crystal & symmetry & case & theory & remark & result & experiment \\
\hline
trigonal CoPt$_{2}$Ni$_{3}$ (10$\bar{1}$0) & P$\bar{3}$m1 & 9.1 Å thin film & HSE06 & doubtful: it includes the strain energy of another functional's geometry & γ$_{surf}$ 1.73 J/m² & - \\
Ag3Cu2 & I4/mmm & Au substituting for Cu, 1 in 10 & r2SCAN & - & substitutional energy -0.32 eV & - \\
double perovskite CaHe$_{2}$ZrF$_{6}$ (110) & - & 6.0 Å thin film & r²SCAN+D3(BJ)-ATM & - & ionization potential 9.49 eV & - \\
tetragonal CaPd$_{4}$Sn$_{2}$ & I4/mcm & - & HSE06 & - & electronic DOS in a window of about ±0.4 eV centered on the Fermi energy 0.307 states/eV per atom & - \\
RhNi3 & Pm-3m & - & vdW-DF-cx & - & electronic DOS in a window of about ±0.2 eV centered on the Fermi energy 1.736 states/eV per atom; average Fermi velocity 2.361 10⁵ m/s; near-E$_{F}$ spin polarization -42.52 %; highest spin moment of any atom 0.634 μ_B & - \\
rhombohedral ScGeBiTe$_{4}$ & R3m & freestanding sheet, 1 monolayer & HSE06 & doubtful & electron affinity 4.92 eV & - \\
α-Li2IrO3 & C2/m & (010) surface, 4.2 Å film & r2SCAN & - & nearest-neighbor distance averaged over all atoms 1.897 Å; vertical distance between the film's topmost and bottommost nuclei 2.854 Å; closest atom–atom distance 1.859 Å & - \\
Sr2PdCuAs4 & Amm2 & - & PET-OMAD-S (machine-learned potential) & without LO-TO splitting & highest Γ-point phonon frequency 213 cm-1 & - \\
hexagonal V$_{2}$W$_{3}$N$_{5}$ & P$\bar{6}$m2 & $\mathrm{Vac_{V}}^{0}$, relative to the pure elements, supercell of 40 atoms & r2SCAN & - & formation enthalpy 3.05 eV & - \\
tetragonal YPtAg$_{2}$ & I4/mmm & $\mathrm{V_{Ag}}^{0}$, relative to the pure elements, supercell of 36 atoms & HSE06 & doubtful: it includes the strain energy of another functional's geometry & formation enthalpy 0.82 eV & - \\
cubic MgPtAs & F$\bar{4}$3m & - & PET-OMat-S (machine-learned potential) & - & cell volume per atom 19.2 Å³/atom & - \\
monoclinic ordered Cd$_{0.2}$Hg$_{0.6}$Zn$_{0.2}$S & Cm & $\mathrm{Ag_{Hg}}$ (site 3 of 3), 1 in every 9 substituted & r2SCAN & - & substitutional energy 0.76 eV & - \\
cubic Ti$_{3}$In & Pm$\bar{3}$m & - & r2SCAN & - & unit cell dimension a 4.154 Å; crystal density 5.988 g/cm³; nearest-neighbor distance averaged over all atoms 2.937 Å; closest atom–atom distance 2.937 Å & - \\
orthorhombic Sr$_{2}$CeO$_{4}$ (distrontium cerium oxide) & Pbam & (100)-oriented surface, 6.1 Å thin film & sX-LDA & - & ionization potential 5.72 eV & - \\
fluorite-type cobalt disilicide & Fm$\bar{3}$m & - & r²SCAN+rVV10 & - & electronic DOS in a window of about ±0.4 eV centered on the Fermi energy 0.349 states/eV per atom & - \\
triclinic TaWMo$_{4}$P$_{6}$ & P1 & - & r2SCAN & - & unit cell dimension a 5.627 Å; length of lattice vector b 5.627 Å; c-axis length 7.185 Å & - \\
VPd & - & (001)-oriented film, thickness ~12 Å, Co replacing the outermost Pd atoms & LDA & - & workfunction 4.88 eV & - \\
tetragonal Ti$_{3}$VCo$_{4}$ (110) & P4/mmm & 4.1 Å thin film & PBEsol+DMFT & - & largest local d moment surviving at long times in the paramagnet 0.455 μ_B; highest instantaneous on-site magnetic moment of the d electrons 2.033 μ_B; quasiparticle mass enhancement factor m*/m$_{b}$ 1.363 & - \\
LaYZn2In2(11-20) surface & #164 & thickness t = 4.6 Å & PBEsol & - & workfunction 3.88 eV & - \\
rhombohedral La$_{2}$CoRhO$_{6}$ & R$\bar{3}$ & - & PET-OMat-S (machine-learned potential) & - & lowest optical phonon frequency at Γ (imaginary shown as negative) 61.57 cm-1 & - \\
BaSrGa2Al2 & P4mm & Li substituting for Ga (site 1 of 2), 1 in 8 & r2SCAN & - & substitutional energy 1.47 eV & - \\
trigonal MgCd$_{3}$Zn$_{2}$Se$_{6}$ & P3m1 & $\mathrm{V_{Se}}^{0}$ (site 3 of 6), relative to the pure elements, supercell of 48 atoms & PBEsol & - & formation enthalpy 2.58 eV & - \\
tetragonal NiCo$_{2}$O$_{4}$ (nickel cobalt oxide) & I4$_{1}$/amd & $\mathrm{Au_{Ni}}$, 1 in every 4 substituted & vdW-DF & - & electronic DOS in a window of about ±0.4 eV centered on the Fermi energy 0.595 states/eV per atom; near-E$_{F}$ spin polarization -50.06 %; total magnetization of the cell 6.959 μ_B; highest spin moment of any atom 1.361 μ_B & - \\
rhombohedral BaTiF$_{6}$ (barium fluorotitanate) & R$\bar{3}$m & (11$\bar{2}$0)-oriented surface, 11.1 Å thin film & r²SCAN+D3(BJ)+SOC & doubtful: it includes the strain energy of another functional's geometry & γ$_{surf}$ 0.37 J/m² & - \\
MoNb2W5 & Cmcm & - & PET-OMat-S (machine-learned potential) & - & cell volume per atom 16.6 Å³/atom & - \\
trigonal ordered SnS$_{1.2}$Se$_{0.8}$ & P3m1 & - & N12-SX & - & calculated width of the largest electronic gap close to E$_{F}$ 1.356 eV; calculated energy separation between the highest filled and lowest empty states 1.356 eV & SnS1.2Se0.8 (alloy, P-3m1): band gap = 1.71 eV (300 K, piezoreflectance) \\
tetragonal Y$_{2}$NbVSe$_{8}$ & I$\bar{4}$ & - & PBEsol & - & calculated E$_{gap}$ 0.16 eV & - \\
triclinic CaCuW$_{2}$O$_{8}$ & P$\bar{1}$ & $\mathrm{Cu_{W}}^{0}$, supercell size: 36 atoms & vdW-DF-C09 & - & calculated width of the largest electronic gap close to E$_{F}$ 1.991 eV; calculated energy separation between the highest filled and lowest empty states 0.167 eV & - \\
orthorhombic BaAu$_{2}$SiSe$_{4}$ & I222 & - & PBEsol+D3(BJ) & - & calculated lowest direct bandgap 1.232 eV & - \\
HfSeTe & Cm & sheet, 1 layer & HISS & - & calculated lowest direct bandgap 0.784 eV & - \\
tetragonal ordered W$_{0.5}$Mo$_{0.5}$GeSi (110) & P4/mmm & 4.6 Å thin film & PBEsol & - & electronic DOS in a window of about ±0.2 eV centered on the Fermi energy 0.805 states/eV per atom & - \\
tetragonal CaZrO$_{3}$ (calcium zirconium oxide) & I4/mcm & - & r2SCAN & - & calculated E$_{gap}$ 4.29 eV & - \\